When RuSr2H6 [Fm-3m, No. 225] is calculated with PET-OMAD-S (machine-learned potential), the isotropic aggregate VP is 4.479 km/s, the vt (polycrystal) is 2.613 km/s and the ΘD (elastic) is 378.9 K.
We ran LDA on rocksaline MoMgN2 and found that its calculated smallest direct gap is 1.584 eV.
We ran HISS on HfTi3C2N2 [Cmmm, No. 65] and found that its mean density of states in a window of roughly ±0.2 eV centred on EF is 0.253 states/eV per atom.
When A15 Ti3Sb is calculated with HISS, the volume is 17 Å³ per atom. Experiment gives it a volume of 17.76 Å³/atom (diffraction).
We ran LDA on SnTiS2Se2 [C2, No. 5] and found that its volume is 25 Å³ per atom.
We ran revTPSS on CuNaS [P-6m2, No. 187] and found that its volume is 18 Å³ per atom.
We ran GGA-PBEsol on 211 MAX phase AlV2C (+4.5% uniaxial deformation along [1-100]) and found that its frequency of the lowest Γ-point optical mode (negative values denote imaginary frequencies) is 109.2 cm-1.
We ran HSE06+D3(BJ) on VCu2S4 [P-42m, No. 111] (+2.4% (001) biaxial strain, out-of-plane dimension fixed) (remark: without LO-TO splitting) and found that its maximum zone-center phonon frequency (no LO-TO splitting) is 477 cm-1.
When Li2SrCaSb2 [P-3m1] is calculated with PET-MAD-S 1.6 (machine-learned potential), the frequency of the lowest Γ-point optical mode (negative values denote imaginary frequencies) is 81.07 cm-1.
We ran SOGGA on CaNiN [P42/mmc] and found that its mean density of states in a window of roughly ±0.2 eV centred on EF is 0.445 states/eV per atom.
When Rb2TeO3 [P321, No. 150] (+1.5% (0001) biaxial strain, out-of-plane dimension fixed) is calculated with r2SCAN+SOC, the strain-induced change in total energy is 2.025 meV/atom and the average in-plane normal stress (+ tensile, − compressive) is 0.903 GPa.
When Zn2Pt2CuLa [Cccm, No. 66] is calculated with SevenNet-0 (machine-learned potential), the volume is 18 Å³ per atom.
We ran r²SCAN on Ga2Co [P4/mmm, No. 123] (-1% (110) biaxial strain) and found that its strain perpendicular to the (110) plane is 1.018 %.
When Sn2Cs2Cl5I [Amm2, No. 38] is calculated with HSE, the calculated smallest direct gap is 1.945 eV.
When ScAgSO5 [C2/c, No. 15] is calculated with r²SCAN, the volume is 13 Å³ per atom.
When CuInSiS4 [I-4] is calculated with r²SCAN (remark: without LO-TO splitting), the maximum zone-center phonon frequency (no LO-TO splitting) is 521 cm-1.